Formula & Symmetry & System & Functional & Volume per atom [A^3/atom] & measured \\
\hline
TiHfC$_{2}$ & C2/m, monoclinic & (100) plane strained biaxially by +2.4% & PET-OMAD-S (machine-learned potential) & 11.5 & - \\
Pt$_{2}$SiGe & Pmc2$_{1}$, orthorhombic & uniaxial strain ε = -0.75% along [100] & DFT (PBEsol) & 15.6 & - \\
Mn2CoNi & P2/m & +2.4% biaxial strain in the (001) plane & MEAM (force field) & 11.9 & - \\
TaO$_{2}$Cl & P4$_{2}$/mmc, tetragonal & at 4.5 GPa & PET-MAD-S 1.6+D3(BJ) (machine-learned potential) & 18.0 & - \\
PtHfSe$_{3}$Te & P3m1, trigonal & (0001) plane strained biaxially by -1% & PBE+D3(BJ) & 23.4 & - \\
Cu3As & Pm-3m & - & PBE+D3 & 12.5 & Cu3As (P-3c1): volume = 13.48 Å³/atom (diffraction) \\
Al$_{3}$PN$_{2}$ & Cmc2$_{1}$, orthorhombic & - & MACE-MPA-0 (machine-learned potential) & 13.3 & - \\
Ti$_{2}$MgO$_{4}$ & Fd$\bar{3}$m, cubic & (001) plane strained biaxially by +1% & MACE-MPA-0 (machine-learned potential) & 11.2 & - \\
AlN & Fm$\bar{3}$m, cubic & - & vdW-DF2 & 9.0 & AlN (P63mc): volume = 10.43 Å³/atom (diffraction) \\
V$_{2}$TaN$_{3}$ & P$\bar{3}$m1, trigonal & - & SevenNet-l3i5 (machine-learned potential) & 9.4 & - \\
MgBaAsF & P4/nmm, tetragonal & - & DFT (PBEsol) & 22.7 & - \\
GeCSi$_{6}$ & Cm, monoclinic & (100) plane strained biaxially by -1.2% & r2SCAN meta-GGA & 17.8 & - \\
VNbO$_{5}$ & Cm, monoclinic & (001) plane strained biaxially by -2.4% & r2SCAN meta-GGA & 12.9 & - \\
NiCoSi$_{4}$ & Fd$\bar{3}$m, cubic & - & DFT (PBE) & 13.0 & - \\
SrLi$_{2}$GeS$_{4}$ & I$\bar{4}$2m, tetragonal & (001) plane strained biaxially by +1.6% & PET-MAD-S 1.6 (machine-learned potential) & 21.4 & unstrained SrLi2GeS4 (I-42m): volume = 20.73 Å³/atom (293 K, diffraction) \\
Sn2STe & P4/mmm & - & DFT (PBEsol) & 27.7 & - \\
In$_{2}$Sc$_{3}$N$_{5}$ & I4/mmm, tetragonal & (001) plane strained biaxially by +3% & MACE-MPA-0+D3(BJ) (machine-learned potential) & 12.3 & - \\
Cd$_{2}$SO & P4/mmm, tetragonal & - & vdW-DF-C09 & 16.6 & - \\
MgCuSe$_{2}$ & R3m, rhombohedral & uniaxial strain ε = +1% along [0001] & RPBE & 25.8 & - \\
zinc-blende SnGe & - & - & SevenNet-l3i5 (machine-learned potential) & 28.9 & - \\
auricupride (Cu$_{3}$Au) & - & - & BLYP & 14.3 & volume = 13.08 Å³/atom (diffraction) \\
tetragonal BiOCl & P4/nmm & - & r2SCAN+rVV10 & 18.6 & volume = 18.59 Å³/atom (diffraction) \\
BaCaZr2O6 & Fm-3m & - & r2SCAN meta-GGA & 14.4 & - \\
AlGaAsSb & P3m1, trigonal & (0001) plane strained biaxially by -1.6% & DFT-LDA & 24.4 & - \\